Simulation summary

Task: estimate the r2SCAN meta-GGA result for MnCo2Pt (Fm-3m).
Answer: bulk modulus B 183 GPa

Task: estimate the r2SCAN meta-GGA result for CaCu3Ge4O12 (Im-3).
Answer: bulk modulus B 235 GPa

Q: What does r2SCAN+rVV10 give for Nb2Te (P4/nmm)?
A: The bulk modulus B is 73 GPa.

Task: estimate the r2SCAN+U result for MnFe2F9 (C2/c).
Answer: bulk modulus B 28 GPa

Task: estimate the r2SCAN meta-GGA result for AlBO3 (C2/c).
Answer: bulk modulus B 252 GPa
In experiments on AlBO3 (R-3c), the bulk modulus is 207.2 GPa (synchrotron powder XRD in a diamond anvil cell at room temperature).

Task: estimate the r2SCAN meta-GGA result for TiSiTe3 (P-1).
Answer: bulk modulus B 20 GPa

Q: What does r2SCAN+U give for NaBaFe3O6 (Ia-3)?
A: The bulk modulus B is 82 GPa.

Task: estimate the r2SCAN meta-GGA result for HfTi7MnB18 (R3m).
Answer: bulk modulus B 247 GPa